Computed values

crystal	space group	case	observed	method	theoretical energy gap [eV]
TaScBa2O6	C2/m, no. 12	-	TaScBa2O6 (Fm-3m): band gap 4.66 eV (powder, diffuse reflectance)	DFT-r2SCAN	3.61
BaYF5	P4/mmm	-	-	evGW0@r²SCAN	10.55
beta-divanadium pentoxide	P2_1/m, no. 11	+1.2% [100] uniaxial strain	unstrained V2O5 (Pmmn): band gap 2.3 eV	HSEsol	2.85
BaAu2SnSe4	I222	-	-	DFT-r2SCAN	1.03